Simulation summary

(100) orthorhombic CaMnOS surface (space group Cmc2₁), thickness t = 5.6 Å | DFT (r2SCAN) (remark: not the ground state) | largest local magnetic moment (spin contribution): 4.016 μB
monoclinic AgCl₆CrTl₂ (space group C2/m) | r²SCAN+rVV10 | largest local magnetic moment (spin contribution): 2.837 μB
monoclinic FeKSe₂ (space group C2/c) | DFT-LDA | largest local magnetic moment (spin contribution): 3.151 μB; vs measured: ordered moment 3 μB (for Fe, give or take 0.2)
scheelite-type CaMoO4 (space group I41/a), Hf substituting for Ca, 1 in 4 | r²SCAN+rVV10 (remark: doubtful: the result may have an error that comes from the set-up or the analysis) | largest local magnetic moment (spin contribution): 0.483 μB
trigonal MnS₂ (space group P3̄m1), 2D slab, 1L nanosheet | r²SCAN+rVV10 | largest local magnetic moment (spin contribution): 3.103 μB | atomic orbital magnetic moment (most magnetic element): -0.001 μB
(101) tetragonal BaGd₂O₅Pd surface (space group P4/mbm), thickness t = 6.5 Å | DFT (PBEsol) | largest local magnetic moment (spin contribution): 6.852 μB
triclinic Cl₁₇Cs₆Ir₃Na₃O (space group P1) | DFT-LDA | largest local magnetic moment (spin contribution): 0.520 μB
monoclinic NiC₄N₂H₈O₄ (space group C2/m) | PBEsol+U+SOC | largest local magnetic moment (spin contribution): 1.778 μB | largest absolute orbital contribution to an atom's magnetic moment: 0.166 μB